DFT results

With PET-MAD-S 1.6 (machine-learned potential), we obtain for cubic ZnRhIrSi [F-43m] an average volume per atom of 12.9 Å^3/atom.

Calculations on Ga4In2N2SbAs3 [P1] with DFT-HSE06 yield an average volume per atom of 20.8 Å^3/atom.

With AM05, we obtain for monoclinic yttrium niobate [P2_1/c] an average volume per atom of 13.2 Å^3/atom. As measured, YNbO4 (C2/c) has a volume of 12.36 Å³/atom (diffraction).

With SOGGA, we obtain for trigonal RuW2NbN4 [P3m1] an average volume per atom of 10.1 Å^3/atom.

With r²SCAN+rVV10, we obtain for tetragonal RhSrGe3 [I4mm] an average volume per atom of 19.9 Å^3/atom.

With DFT-r2SCAN, we obtain for monoclinic PdTlRbF3Br [Pm] (+1% (001) biaxial strain) an average volume per atom of 22.6 Å^3/atom.

With HISS, we obtain for monoclinic Cd2PbRb2Te4 [C2/m] an average volume per atom of 37.4 Å^3/atom.

With PET-OMat-S (machine-learned potential), we obtain for monoclinic ordered Pb2SnSTe0.5Se1.5 [C2] an average volume per atom of 29.4 Å^3/atom.

With DFT-r2SCAN, we obtain for ZrV2Mo3 [P2/m] an average volume per atom of 15.7 Å^3/atom.

Calculations on orthorhombic AlWTa [Fmm2] with HISS yield an average volume per atom of 16.3 Å^3/atom.

Calculations on cubic indium nitride [F-43m] (-1.6% (001) biaxial strain) with SCAN0 yield an average volume per atom of 15.0 Å^3/atom. In the lab, unstrained InN (P63mc) shows a volume of 15.39 Å³/atom (diffraction).

Calculations on GaCl3 [R-3] (at 3 GPa) with HSE06+D3(BJ) yield an average volume per atom of 20.3 Å^3/atom. When GaCl3 (C2/m) at ambient pressure is measured, the volume is 29.31 Å³/atom (diffraction).

Calculations on orthorhombic cesium telluride [Pnma] with PET-OMat-S+D3(BJ) (machine-learned potential) yield an average volume per atom of 51.6 Å^3/atom.

With optB88-vdW, we obtain for NaSrInF6 [P312] (at 2.5 GPa) an average volume per atom of 15.5 Å^3/atom.

With BLYP+D3, we obtain for cubic dicalcium stannide (+1% strain applied along the [001] axis) an average volume per atom of 34.7 Å^3/atom.

Calculations on Mg2PbS3 [P-3m1] (+1% biaxial strain in the (0001) plane) with PBEsol+D3(BJ) yield an average volume per atom of 19.6 Å^3/atom.

Calculations on HgZnSe2 [I-42d] with MACE-MPA-0+D3(BJ) (machine-learned potential) yield an average volume per atom of 25.9 Å^3/atom.

Calculations on tetragonal Ta2Hf2CN3 [P4mm] with DFT-PBEsol yield an average volume per atom of 11.1 Å^3/atom.

With PET-MAD-S 1.6 (machine-learned potential), we obtain for tetragonal CGe2 [I4_1/amd] an average volume per atom of 15.1 Å^3/atom.

With DFT-r2SCAN, we obtain for YAu5As [P4/mmm] an average volume per atom of 20.2 Å^3/atom.

With PET-OMat-S (machine-learned potential), we obtain for Ca3Zn [Pm-3m] an average volume per atom of 32.6 Å^3/atom.

Calculations on triclinic ZnK3F6 [P-1] with DFT-PBEsol yield an average volume per atom of 16.3 Å^3/atom.

Calculations on tetragonal Ni2PtW [I-4m2] with EAM (force field) yield an average volume per atom of 13.1 Å^3/atom.

With DFT-PBEsol, we obtain for Sr2CdSe2F2 [P-4m2] an average volume per atom of 21.7 Å^3/atom.